Within TPSS, the (001) surface of PtPdSe2S2 (space group P21/c) (8.4 Å film) is found to have an E_vac − E_VBM of 4.75 eV.
The (11-20) facet of MgScGaO4 (space group R3m) (6.6 Å film) was studied in DFT-PBEsol, where its E_vac − E_VBM equals 5.92 eV.
A film with its surfaces parallel to the (10-10) planes of gallium mononitride (about 14 Å thick, with In for the outermost Ga) was studied in DFT-r2SCAN, where its E_vac − E_VBM equals 4.85 eV.
The (010) facet of hafnium(IV) silicate (space group Cmmm) (16.4 Å film) was studied in DFT-PBE, where its E_vac − E_VBM equals 7.00 eV.
Within DFT-PBE, a two-dimensional (2D) nanosheet of Hf2PSe2Cl is found to have an E_vac − E_VBM of 5.18 eV.
Within r²SCAN+rVV10, a film with its surfaces parallel to the (110) planes of PbSnTe2 (about 10 Å thick ({100} on the underlying cubic axes)) is found to have an E_vac − E_VBM of 4.06 eV.
Within PBE+D4, the (110) surface of chalcopyrite CuInS2 (space group I-42d) (3.9 Å film) is found to have an E_vac − E_VBM of 5.35 eV. As measured, CuInS2 (I-42d) has an ionisation energy of 5.05 eV.
Within PBE+D3(BJ), a film with its surfaces parallel to the (100) planes of Mg2Ge3O8 (about 10 Å thick (on the ordered crystal's own axes), with Sn for the outermost Mg) is found to have an E_vac − E_VBM of 6.06 eV.
The (11-20) surface of VGe2Sb (space group R3m) (3.6 Å film) was studied in DFT-r2SCAN, where its E_vac − E_VBM equals 4.93 eV.
A two-dimensional (2D) nanosheet of moly disulfide was studied in HSE06@PBE, where its E_vac − E_VBM equals 6.13 eV.
Within HSE06@PBE, a two-dimensional (2D) nanosheet of ordered In0.5Ga0.5Se0.5Te0.5 (space group R3m) (1 layer) (remark: doubtful) is found to have an E_vac − E_VBM of 5.51 eV.
The (010) facet of InGaAlSb3 (space group Cm) (6.6 Å film) was studied in DFT-PBEsol, where its E_vac − E_VBM equals 4.75 eV.
The (100) facet of orthorhombic magnesium silicon nitride (5.3 Å film) was studied in AM05, where its E_vac − E_VBM equals 4.66 eV.
A two-dimensional (2D) nanosheet of ordered InTe0.75S0.25 was studied in DFT-r2SCAN (remark: doubtful), where its E_vac − E_VBM equals 5.74 eV.
The (001) surface of TiO2 (space group Pnma) (13.5 Å film) was studied in TPSS, where its E_vac − E_VBM equals 6.59 eV. In experiments on TiO2 (P42/mnm), the ionisation energy is 7.57 eV (single crystal, (001) face, UPS work function plus XPS valence-band edge).
Within HSEsol, a two-dimensional (2D) nanosheet of ordered GaTe0.5Se0.5 (remark: doubtful) is found to have an E_vac − E_VBM of 5.73 eV.
Within DFT-PBEsol, a film with its surfaces parallel to the (100) planes of In2NP (about 8 Å thick (on the ordered crystal's own axes)) is found to have an E_vac − E_VBM of 5.29 eV.
Within HSE06@PBE, the (010) facet of Cs6InAs3 (space group P2_1/m) (12.9 Å film) is found to have an E_vac − E_VBM of 2.19 eV.
A two-dimensional (2D) nanosheet of tetragonal bismuth(III) oxychloride (2 layers) was studied in DFT (LDA), where its E_vac − E_VBM equals 7.70 eV.
Within RPBE, the (11-20) facet of WZ aluminium arsenide (10.0 Å film) is found to have an E_vac − E_VBM of 5.25 eV. Experimentally, AlAs (F-43m) has an ionisation energy of 6 eV.
Within HSE06@PBE, the (100) facet of t-zirconium(IV) oxide (3.6 Å film) is found to have an E_vac − E_VBM of 7.41 eV.
Within DFT (LDA), a two-dimensional (2D) nanosheet of ordered AlTe0.5Se0.5 (remark: doubtful) is found to have an E_vac − E_VBM of 5.37 eV.
Within PW91, the (010) surface of SrCaZn4P4 (space group C2/m) (6.0 Å film) is found to have an E_vac − E_VBM of 3.82 eV.
Within DFT (LDA), the (111) facet of diamond cubic elemental silicon (9.5 Å film, hydrogen-capped) is found to have an E_vac − E_VBM of 4.91 eV.
A two-dimensional (2D) nanosheet of ZnSnBr6 (space group R3) (1 layer) was studied in PBE+D3(BJ), where its E_vac − E_VBM equals 7.08 eV.
The (11-20) facet of InGaNSb (space group P3m1) (3.9 Å film) was studied in DFT-PBEsol, where its E_vac − E_VBM equals 4.96 eV.
Within HSE06@PBE, a two-dimensional (2D) nanosheet of ordered MoS0.5Se1.5 (space group Cm) (2 layers) (remark: doubtful) is found to have an E_vac − E_VBM of 4.91 eV.
The (11-20) surface of InAl2P2As (space group P3m1) (10.0 Å film) was studied in DFT-r2SCAN, where its E_vac − E_VBM equals 5.68 eV.
Within PBE+D3(BJ), a two-dimensional (2D) nanosheet of brucite MgH2O2 (5 layers) is found to have an E_vac − E_VBM of 4.47 eV.
The (110) facet of zincblende tin monocarbide (space group F-43m) (3.6 Å film, hydrogen-capped) was studied in DFT-PBEsol, where its E_vac − E_VBM equals 4.99 eV.
The (010) facet of cryolite-type Na3ScCl6 (3.6 Å film) was studied in DFT-PBE, where its E_vac − E_VBM equals 6.72 eV.
Within DFT-r2SCAN, the (11-20) facet of ordered SnS0.5Se0.5 (space group R-3m) (4.2 Å film) is found to have an E_vac − E_VBM of 5.05 eV.